Computed values

rhombohedral ScInS3 (scandium indium sulfide) in R3m; HSE; theoretical band gap Eg: 2.42 eV
triclinic Nd2Mo4O15 (neodymium molybdenum oxide) in P-1; HSE (remark: 4f levels left out); theoretical band gap Eg: 4.79 eV
orthorhombic Ag2S (silver sulfide) in Cmcm; an optimally tuned hybrid with spin-orbit coupling; theoretical band gap Eg: 1.66 eV [experimental value: Ag2S (α, monoclinic): band gap 1.0 eV (298 K, approximate)]
hexagonal InS (indium sulfide) in P6_3/mmc; HSE; theoretical band gap Eg: 1.63 eV [experimental value: InS (Pnnm): band gap 1.9 eV (single crystal, 300 K, optical measurements)]
magnesite (MgCO3) in R-3c; HSE; theoretical band gap Eg: 7.19 eV
triclinic Li4FeSbTe2O12 in P1; HSE; theoretical band gap Eg: 3.39 eV
monoclinic NdTm3S6 (neodymium thulium sulfide) in P2_1/m; HSE (remark: 4f levels left out); theoretical band gap Eg: 1.79 eV
monoclinic SmBi3S6 (samarium bismuth sulfide) in P2_1/m; HSE (remark: 4f levels left out); theoretical band gap Eg: 1.87 eV
wurtzite-derived Mg2SbN3 in Cmc2_1; DD-RSH-CAM with spin-orbit coupling; theoretical band gap Eg: 3.33 eV
tetragonal Cd2PI in I-42d; HSE; theoretical band gap Eg: 1.99 eV
orthorhombic Hf-Zn compound Hf3Zn5 in Cmmm; r²SCAN+rVV10; theoretical band gap Eg: 0.00 eV
monoclinic Sr2La2Cr3SbO12 in C2/m; HSE; theoretical band gap Eg: 3.72 eV
Y4Al2O9 in P21/c; DD-r²SCANH with spin-orbit coupling; theoretical band gap Eg: 7.45 eV
rhombohedral Ge4Te3Se in R3m; HSE; theoretical band gap Eg: 0.48 eV
monoclinic Cu2Ga2TeSe3 in C2; r²SCAN; theoretical band gap Eg: 0.57 eV
tetragonal MgHgTe2 (magnesium mercury telluride) in P-4m2; HSE; theoretical band gap Eg: 1.36 eV
tetragonal TiSn2O4 (titanium tin oxide) in P4_2/mbc, start: r²SCAN; GW (G0W0 from r²SCAN); theoretical band gap Eg: 2.47 eV [experimental value: optical gap 1.5 eV (roughly, the onset of the photovoltage, at an unstated temperature, by surface photovoltage spectroscopy, on a powder)]
rhombohedral GeSi7 in R3m; HSE; theoretical band gap Eg: 1.07 eV
orthorhombic CdNbO3Cl in Pnma; HSE; theoretical band gap Eg: 5.11 eV
powellite (CaMoO4); r²SCANh; theoretical band gap Eg: 4.73 eV [experimental value: band gap 3.79 eV (tetragonal scheelite, powder, UV-vis diffuse reflectance)]
orthorhombic In2Sn3Sb2 (indium tin antimonide) in Pnnm; r²SCAN+rVV10; theoretical band gap Eg: 0.00 eV
hexagonal BaGeTeO6 in P-6c2; HSE; theoretical band gap Eg: 5.04 eV
orthorhombic Sr2Zn3O5 (strontium zinc oxide) in Immm; HSE; theoretical band gap Eg: 2.00 eV
cubic MgTe (magnesium telluride) in F-43m; DD-r²SCANH with spin-orbit coupling; theoretical band gap Eg: 3.80 eV [experimental value: band gap 3.5 eV (quoted in the Experimental column of Table 1)]
ScV2O6 in Cm; r²SCANh; theoretical band gap Eg: 1.71 eV
rhombohedral Sb4Te3Se3 in R3m; HSE; theoretical band gap Eg: 0.38 eV [experimental value: Sb2Se1.5Te1.5 (alloy): optical gap 0.09 eV (optical properties)]
BaCaGe in Pnma; r²SCAN; theoretical band gap Eg: 0.47 eV
trigonal CaPbTeO6 in P312; DD-RSH-CAM with spin-orbit coupling; theoretical band gap Eg: 4.86 eV
orthorhombic Y4O4S3 in Amm2; HSE06 with spin-orbit coupling; theoretical band gap Eg: 3.09 eV
tetradymite-type Sb2Te2S; HSE; theoretical band gap Eg: 0.64 eV
monoclinic Cu2ZnSiTe2S2 in C2; an optimally tuned hybrid with spin-orbit coupling; theoretical band gap Eg: 1.84 eV
tetragonal NaGeBO4 in I-4; r²SCAN; theoretical band gap Eg: 5.30 eV